1. SbI3 (space group Cc): r2SCAN+rVV10 density 4.94 g/cm³, energy above competing phases 41 meV/atom, cohesive energy 2.11 eV/atom [observed: SbI3 (R-3): density 4.85 g/cm³, cohesive energy 1.73 eV per atom (heats of formation)]
2. layered hexagonal AlN: HSE06 theoretical least direct gap 4.77 eV [observed: AlN (F-43m): smallest direct gap 5.93 eV (film, spectroscopic ellipsometry)]
3. GeLaSi (space group No. 119): r²SCAN net magnetic moment 0.00 μB per atom
4. GaHg2LiS4 (space group No. 121): r²SCAN density 5.49 g/cm³, energy above competing phases 20 meV/atom, cohesive energy 2.84 eV/atom
5. PtRb2S (space group No. 63): a calculation of effective masses (r2SCAN on HSE06's structure, without spin-orbit coupling) mean hole mass 1.57 mₑ, density-of-states mass of the electrons 1.42 mₑ, electron mass in the lightest direction 0.58 mₑ, electron mass in the heaviest direction 1.34 mₑ, electrons' distance to the next band at their edge 0.73 eV, density-of-states mass of the holes 1.98 mₑ
6. CaP2W (space group No. 194): r2SCAN+rVV10 density 6.61 g/cm³, energy above competing phases 58 meV/atom, cohesive energy 5.24 eV/atom, states at Fermi level 0.07 per eV per atom
7. LaOBr (space group P4/nmm): HSE06 theoretical band gap 5.23 eV [observed: optical gap 5.35 eV (powder, diffuse reflectance edge)]
8. As2LiMg2Na (space group No. 186): r2SCAN+rVV10 density 3.10 g/cm³, cohesive energy 2.86 eV/atom
9. As2CeKNi2 (space group No. 164): PBE formation energy -0.69 eV per atom
10. CsO3Pa (space group No. 221): r²SCAN theoretical band gap 3.21 eV
11. Br4CaPb (space group No. 14): r²SCAN mean electron effective mass 0.99 electron masses
12. GaZr2 (space group No. 194): r2SCAN, from the Fermi surface mean plasma frequency 4.09 eV
13. N2SeZr2 (space group No. 194): r²SCAN density 6.27 g/cm³, energy above competing phases -155 meV/atom, cohesive energy 6.59 eV/atom
14. CoHO2 (space group No. 31), NM calculation: r2SCAN+U formation energy -1.17 eV per atom
15. Ca2LaPd2 (space group No. 148): r²SCAN net magnetic moment 0.00 μB per atom
16. InPdPr (space group No. 189): r2SCAN+rVV10 (remark: 4f moments left out) net magnetic moment 0.00 μB per atom